DFT results

compound & symmetry & case & observed & functional & remark & top zone-centre optical mode [cm⁻¹] \\
\hline
InAlO$_{3}$ & C2/m & - & - & MACE-MPA-0+D3(BJ) (machine-learned potential) & without LO-TO splitting & 768 \\
ZrPtS$_{4}$ & P2/m & - & - & PBE+D3(BJ) & without LO-TO splitting & 341 \\
WTi3Si2Ta2 & Pm & - & - & MACE-MPA-0 (machine-learned potential) & without LO-TO splitting & 326 \\
AgBeN & P21/c & - & - & PBEsol & without LO-TO splitting & 938 \\
Zn2SSe & P-4m2 & - & - & rev-vdW-DF2 & without LO-TO splitting & 280 \\
Al$_{3}$PAs$_{2}$ & Imm2 & - & - & PBE & without LO-TO splitting & 408 \\
TiSiC$_{2}$ & P3m1 & +0.75% biaxial strain parallel to (0001) & - & PBEsol & without LO-TO splitting & 714 \\
In$_{3}$PAs$_{2}$ & P3m1 & uniaxial strain ∥ [0001]: +2%, transverse dimensions constant & - & PET-OMat-S (machine-learned potential) & without LO-TO splitting & 280 \\
Ru$_{2}$GeSi & Fm$\bar{3}$m & - & - & PBE & without LO-TO splitting & 261 \\
BiCuSeO & P4/nmm & at p = 10 GPa & - & r2SCAN & without LO-TO splitting & 464 \\
SnGeC$_{4}$ & P3m1 & - & - & PET-MAD-S 1.6 (machine-learned potential) & without LO-TO splitting & 1176 \\
AlBN$_{2}$ & P3m1 & - & - & r2SCAN & without LO-TO splitting & 1023 \\
high quartz (silicon dioxide) & - & +0.5% axial strain in the [0001] direction & unstrained SiO2 (P42/mnm): highest zone-centre phonon 966.2 cm⁻¹ (Raman) & non-SCC DFTB (tight binding) & without LO-TO splitting & 1211 \\
BiSbTe3 & - & sheet, +6% biaxial strain in its plane & - & PBE+D3 & without LO-TO splitting & 141 \\
PZT 50/50 & P4mm & -3% axial strain in the [110] direction & - & PBEsol & without LO-TO splitting & 789 \\
Ru2CoNi & P4/mmm & - & - & PBE & without LO-TO splitting & 233 \\
Sn$_{3}$Ge & P$\bar{4}$m2 & -0.8% biaxial strain parallel to (001) & - & PBE & without LO-TO splitting & 200 \\
Ni$_{2}$AuAg & Pmm2 & - & - & MACE-MPA-0 (machine-learned potential) & without LO-TO splitting & 206 \\
CdZnH$_{2}$F$_{2}$ & Cmmm & - & - & PBEsol & without LO-TO splitting & 1461 \\
InGaNAs & P3m1 & - & - & PBEsol & without LO-TO splitting & 475 \\
B2 RuAl & Pm-3m & +2.4% uniaxial strain along [001] & - & PBE & without LO-TO splitting & 307 \\
Ta$_{3}$NbIr$_{8}$ & P3m1 & - & - & PET-OMat-S (machine-learned potential) & without LO-TO splitting & 283 \\
Ge2PBr & - & sheet, -2% biaxial strain in its plane & - & PBEsol & without LO-TO splitting & 376 \\
cubic indium(III) nitride & - & - & InN (F-43m): highest zone-centre phonon 457 cm⁻¹ (film, Raman scattering) & PBEsol & without LO-TO splitting & 451 \\
Ga$_{5}$Al$_{3}$P$_{4}$As$_{4}$ & Cm & - & - & GFN1-xTB (tight binding) & without LO-TO splitting & 398 \\
MgCd2ZnTe4 & I-4 & - & - & PBE & without LO-TO splitting & 245 \\
half-Heusler MgNiBi & - & - & - & PBE & without LO-TO splitting & 215 \\
InGa$_{3}$Al$_{2}$P$_{6}$ & Pm & - & - & PBE & without LO-TO splitting & 426 \\
chromium antimonate & Cmcm & - & - & PET-OMat-S+D3(BJ) (machine-learned potential) & not the ground state; without LO-TO splitting & 762 \\
WMoS$_{4}$ & - & sheet, biaxial strain ε$_{∥}$ = +0.75% & - & PET-OMAD-S (machine-learned potential) & without LO-TO splitting & 447 \\
Zn$_{2}$AsF & R3m & - & - & PBEsol & without LO-TO splitting & 343 \\
CaMgS$_{2}$ & R$\bar{3}$m & - & - & PBEsol & without LO-TO splitting & 313 \\